First-principles data

YSc2In2N5 [R3m]
functional: MACE-MPA-0 (machine-learned potential)
remark: without LO-TO splitting
ω_max(Γ): 563 cm-1

ZrMoN2 [P-3m1]
functional: PET-OMat-S (machine-learned potential)
remark: without LO-TO splitting
ω_max(Γ): 530 cm-1

ScSbSTe2, nanosheet
functional: GGA-PBE
remark: without LO-TO splitting
ω_max(Γ): 270 cm-1

WRu2 [Fd-3m]
functional: PET-MAD-S 1.6 (machine-learned potential)
remark: without LO-TO splitting
ω_max(Γ): 330 cm-1

In2NP [Pmc21], -1% uniaxial strain along [100]
functional: GGA-PBEsol
remark: without LO-TO splitting
ω_max(Γ): 513 cm-1

BaSrMo2O6 [P4/mmm]
functional: PET-OMat-S (machine-learned potential)
remark: without LO-TO splitting
ω_max(Γ): 526 cm-1

Zr4S7Se [R3m]
functional: SevenNet-l3i5 (machine-learned potential)
remark: without LO-TO splitting
ω_max(Γ): 327 cm-1

CaS [Fm-3m], on the lattice of CaSe
functional: GGA-PBEsol
remark: without LO-TO splitting
ω_max(Γ): 169 cm-1
observed: unstrained CaS (Fm-3m): highest zone-centre phonon 232 cm⁻¹ (infrared spectroscopy)

InAlN2 [P3m1]
functional: GGA-PBE
remark: without LO-TO splitting
ω_max(Γ): 690 cm-1

NiAl [R-3m]
functional: GGA-PBEsol
remark: without LO-TO splitting
ω_max(Γ): 357 cm-1

Ba2PbSnF8 [P4mm]
functional: PET-MAD-S 1.6+D3(BJ) (machine-learned potential)
remark: without LO-TO splitting
ω_max(Γ): 475 cm-1

B2NP [Cmm2]
functional: optB88-vdW
remark: without LO-TO splitting
ω_max(Γ): 1219 cm-1

CoNi2Cu [I-4m2]
functional: EAM (force field)
remark: without LO-TO splitting
ω_max(Γ): 310 cm-1

ScGaN2 [P4/mmm]
functional: PET-OMAD-S (machine-learned potential)
remark: without LO-TO splitting
ω_max(Γ): 564 cm-1

SiSn [Pmma], -2.4% (001) biaxial strain, out-of-plane dimension fixed
functional: GFN1-xTB (tight binding)
remark: without LO-TO splitting
ω_max(Γ): 519 cm-1

Tl4SnS4 [P-43m]
functional: PET-MAD-S 1.6 (machine-learned potential)
remark: without LO-TO splitting
ω_max(Γ): 328 cm-1

cubic PbZrO3 [Pm-3m]
functional: GGA-PBE
remark: without LO-TO splitting
ω_max(Γ): 513 cm-1

hexagonal cadmium telluride [P6_3mc]
functional: LDA
remark: without LO-TO splitting
ω_max(Γ): 151 cm-1
observed: CdTe (F-43m): highest zone-centre phonon 141 cm⁻¹ (Raman scattering)

BiSbTe3 [R3m]
functional: PBE+D3(BJ)
remark: without LO-TO splitting
ω_max(Γ): 159 cm-1
observed: BiSbTe3 (alloy, R-3m): highest zone-centre phonon 155.5 cm⁻¹ (Raman)

ZrAlC2 [P4/mmm]
functional: GGA-PBE
remark: without LO-TO splitting
ω_max(Γ): 644 cm-1

SnO (tin monoxide) [Pmn2_1]
functional: PBE+D3(BJ)
remark: without LO-TO splitting
ω_max(Γ): 463 cm-1

Ga3P2As [P3m1]
functional: PET-OMat-S (machine-learned potential)
remark: without LO-TO splitting
ω_max(Γ): 355 cm-1

half-Heusler YPdBi [F-43m]
functional: SevenNet-0 (machine-learned potential)
remark: without LO-TO splitting
ω_max(Γ): 121 cm-1

CaAl2HfO6 [I-42m]
functional: SevenNet-l3i5 (machine-learned potential)
remark: without LO-TO splitting
ω_max(Γ): 763 cm-1